Within DFT-HSE06, Ba₈Zn₇Mo(CO₃)₈F₁₆ in Pm, no. 6 is found to have a theoretical bandgap of 2.1 eV.
Within DFT-r2SCAN, Nd₃GaO₆ in Cmc2₁, no. 36 is found to have a volume per atom of 15 Å3/atom. As measured, it has a volume of 14.77 Å³/atom (diffraction).